Zr, film with its surfaces parallel to the (111) planes, ~10 Å thick by r²SCAN → work function 4.35 eV
TaMoAs2I2 (space group Cm), freestanding sheet, 2 monolayers by PBE+D3(BJ) (remark: doubtful) → work function 3.26 eV
Al, (001)-oriented surface, slab thickness = 10.1 Å by PBE → work function 4.32 eV; vs lab value: work function = 4.41 eV (fcc, (001) face)
Mo, (110)-oriented surface, slab thickness = 15.5 Å by r²SCAN → work function 4.57 eV; vs lab value: work function = 4.95 eV ((110) face)
Cu3Zn (space group Pmmm), (110)-oriented surface, slab thickness = 8.4 Å by PBEsol → work function 4.92 eV
Au (space group Fm-3m), (001) surface, 6.1 Å film by PBEsol → work function 5.29 eV; vs lab value: work function = 5.47 eV (fcc, single crystal, (001) face)
CuCrF4 (space group Cmmm), (100)-oriented surface, slab thickness = 10.1 Å by PBEsol → work function 5.60 eV
orthorhombic NiGe (space group Pnma), (010)-oriented surface, slab thickness = 7.0 Å by LDA → work function 4.59 eV
GeS, point defect I_S in a sheet, 1 out of 16 by LDA → work function 3.85 eV
IrPtAu2 (space group P-6m2), (11-20)-oriented surface, slab thickness = 4.1 Å by r²SCAN → work function 4.98 eV
Ni2GeSi (space group Pmc21), (010) surface, 11.3 Å film by r²SCAN → work function 4.39 eV
Sn2CGe (space group P6_3mc), (10-10)-oriented surface, slab thickness = 10.1 Å by PBEsol → work function 4.55 eV
B20 CoSi, (001)-oriented surface, slab thickness = 4.4 Å by PBEsol → work function 4.71 eV; vs lab value: CoSi (P213): work function = 4.87 eV (polycrystal)
Co2Al5 (space group C2/m), (001)-oriented surface, slab thickness = 5.9 Å by LDA → work function 4.44 eV
Fe2CoNi (space group Pmmm), (110)-oriented surface, slab thickness = 8.2 Å by PBEsol → work function 4.80 eV
Nb2GeS (space group Imm2), (010) surface, 6.9 Å film by optB86b-vdW → work function 4.63 eV
Nb2CS2 (space group R-3m), freestanding sheet, 3 monolayers by rev-vdW-DF2 (remark: doubtful) → work function 5.78 eV
B2 MgAu, (110)-oriented surface, slab thickness = 11.5 Å by PBEsol → work function 4.18 eV
HfPtGe2 (space group Pmn2_1), (100)-oriented surface, slab thickness = 7.7 Å by PBE → work function 4.36 eV
B1 HfN, (110)-oriented surface, slab thickness = 11.3 Å by PBE → work function 3.65 eV; vs lab value: HfN (Fm-3m): work function = 3.7 eV
WMoSi4 (space group Cmme), (110) surface, 5.9 Å film by PBEsol → work function 4.89 eV
CaGa2, film with its surfaces parallel to the (10-10) planes, about 8 Å thick, with aluminum in place of the outermost gallium by r²SCAN → work function 4.53 eV
WFeCo2P2 (space group Pmn2_1), (100)-oriented surface, slab thickness = 3.6 Å by PBEsol → work function 4.87 eV
ZrSnS2Se2 (space group Pm), freestanding sheet, 2 monolayers by PBEsol (remark: doubtful) → work function 5.94 eV
CdI2-type FeBr2 (space group P-3m1), sheet, 4 layers by LDA → work function 5.14 eV
rock-salt ZrC, (001)-oriented surface, slab thickness = 14.0 Å by r²SCAN+rVV10 → work function 4.14 eV; vs lab value: ZrC (Fm-3m): work function = 3.8 eV
Zr2Si (space group I4/mcm), (101)-oriented surface, slab thickness = 8.2 Å by PBE → work function 3.31 eV
TiW2 (space group C2/m), (001) surface, 9.0 Å film by LDA → work function 3.52 eV
Ge3C (space group P-6m2), (11-20)-oriented surface, slab thickness = 3.6 Å by PBEsol → work function 4.73 eV
half-Heusler LuNiSb (space group F-43m), (110) surface, 6.6 Å film by PBEsol → work function 4.03 eV
TaNbS2Se2 (space group C2/m), freestanding sheet, 2 monolayers by LDA → work function 5.28 eV
IrCoSi2 (space group P2_1), (001)-oriented surface, slab thickness = 18.5 Å by AM05 → work function 4.61 eV